{"formula": "NbSc2Si2V", "sg": "P-4m2", "xc": "HSE06 hybrid DFT", "density of states within about 0.4 eV of the Fermi level [states/eV per atom]": 0.402, "spin polarisation near the Fermi level [%]": 23.09}
{"formula": "AuCaP", "sg": "P63/mmc", "xc": "DFT-LDA", "volume [Å³/atom]": 19.8, "experiment": "volume = 20.47 Å³/atom (diffraction)"}
{"formula": "Mg3IrGa3Ge2", "sg": "P-62m", "xc": "rVV10", "computed band gap [eV]": 0.00}
{"formula": "Ti2WZr", "sg": "Fm-3m", "xc": "MACE-MPA-0 (machine-learned potential)", "volume [Å³/atom]": 17.6}